DFT results

spinel Ni3O4 | PBEsol | volume per atom 9.2 Å³/atom
alpha-quartz SiO2 [P3221] | PBE+D3 | volume per atom 12.6 Å³/atom; vs expt.: volume = 12.56 Å³/atom (diffraction)
NaScW2O8 [#82] | PBE | volume per atom 12.1 Å³/atom
alpha-cristobalite-type CO2 [P41212], at 6 GPa | LDA | volume per atom 7.0 Å³/atom; vs expt.: CO2 (Pa-3) at ambient pressure: volume = 14.82 Å³/atom (150 K, diffraction)